{"compound": "B4 zinc oxide", "system": "+3.6% shear strain between [0001] and [11-20]", "method": "GW (G₀W₀@PBE)", "computed smallest direct gap [eV]": 1.598, "lab value": "unstrained ZnO (wurtzite, P63mc): band gap = 3.37 eV (bulk)"}
{"compound": "orthorhombic silica (SiO2)", "space_group": "Pbcn", "system": "on the lattice of GeO2", "method": "PBEsol", "computed smallest direct gap [eV]": 2.803, "lab value": "unstrained SiO2 (P42/mnm): optical gap = 8.75 eV (single crystal, 290 K, optical absorption threshold)"}
{"compound": "hexagonal zirconium silicate (ZrSiO4)", "space_group": "P6_3mc", "method": "PBEsol", "computed smallest direct gap [eV]": 5.006}
{"compound": "HgTe", "space_group": "P3221", "system": "+1% biaxial strain in the (0001) plane, other dimensions held", "method": "HSE06", "computed smallest direct gap [eV]": 1.381, "lab value": "unstrained HgTe (zincblende, F-43m): band gap = 0.0 eV (298 K, zero-gap, direct)"}
{"compound": "GaAl3N4", "space_group": "P3m1", "system": "+0.8% uniaxial strain along [0001]", "method": "GW (G₀W₀@PBE)", "computed smallest direct gap [eV]": 4.930, "lab value": "GaAl3N4 (alloy, P63mc): band gap = 5.2 eV (film, doped, 295 K, photoluminescence)"}
{"compound": "Tl3Br2I", "space_group": "P-6m2", "method": "AM05", "computed smallest direct gap [eV]": 1.707}
{"compound": "rhombohedral Ge5SiN8", "space_group": "R-3m", "system": "-2% biaxial strain in the (10-10) plane", "method": "mBJ", "computed smallest direct gap [eV]": 3.577}
{"compound": "monoclinic Mo4SSe7", "space_group": "Cm", "system": "+2.4% biaxial strain in the (100) plane, other dimensions held", "method": "GLLB-SC", "computed smallest direct gap [eV]": 1.361}
{"compound": "tetragonal GeSi4C5", "space_group": "I-4m2", "system": "+2.4% biaxial strain in the (001) plane", "method": "r2SCAN", "computed smallest direct gap [eV]": 1.725}
{"compound": "hexagonal Na4NBr", "space_group": "P-6m2", "system": "on the lattice of Na4NCl", "method": "PBE0", "computed smallest direct gap [eV]": 0.653}
{"compound": "zinc blende ZnSe", "method": "PBEsol+D3(BJ)", "computed smallest direct gap [eV]": 1.549, "lab value": "band gap = 2.67 eV (300 K, direct)"}
{"compound": "tetragonal lead hafnate (PbHfO3)", "space_group": "P4mm", "method": "PBE", "computed smallest direct gap [eV]": 2.684, "lab value": "PbHfO3 (perovskite, Pbam): band gap = 3.4 eV (optical measurement)"}
{"compound": "tetragonal Rb2FCl", "space_group": "P4/mmm", "method": "MS2", "computed smallest direct gap [eV]": 5.349}
{"compound": "orthorhombic SnSiO4", "space_group": "Cmmm", "system": "+1% uniaxial strain along [001], other dimensions held", "method": "HSE06@PBE", "computed smallest direct gap [eV]": 3.526}
{"compound": "Ba2SrTi3O9", "space_group": "Pm", "system": "+1.2% biaxial strain in the (001) plane", "method": "B3LYP", "computed smallest direct gap [eV]": 4.043}
{"compound": "rhombohedral SnHfZn2O6", "space_group": "R3", "system": "+1% uniaxial strain along [11-20], other dimensions held", "method": "HSE06@PBE", "computed smallest direct gap [eV]": 4.476}
{"compound": "monoclinic Mg4TeSSe2", "space_group": "Pm", "method": "HSE06@PBE", "computed smallest direct gap [eV]": 2.704}
{"compound": "trigonal Cd2CaSb2", "space_group": "P-3m1", "method": "B3LYP", "remark": "doubtful: the step to a band edge, which was taken from another method's bands, may not hold here", "computed smallest direct gap [eV]": 1.166}
{"compound": "orthorhombic bismuth phosphate (BiPO4)", "space_group": "Cmcm", "method": "PW91", "computed smallest direct gap [eV]": 4.155}
{"compound": "monoclinic Mo4Se7Te", "space_group": "Pm", "system": "+3% biaxial strain in the (001) plane", "method": "PBE+D3(BJ)", "computed smallest direct gap [eV]": 0.926}
{"compound": "tetragonal HfZrSn2O6", "space_group": "P4/mmm", "method": "LDA", "computed smallest direct gap [eV]": 1.731}
{"compound": "ilmenite-type ZnSiO3", "space_group": "R-3", "system": "+1.5% uniaxial strain along [1-100], other dimensions held", "method": "PBE", "computed smallest direct gap [eV]": 3.645}
{"compound": "tetragonal Ti2SrPbO6", "space_group": "P4mm", "method": "HSE06", "computed smallest direct gap [eV]": 3.957}
{"compound": "monoclinic SnGeSi4O12", "space_group": "C2", "method": "B3LYP", "computed smallest direct gap [eV]": 5.960}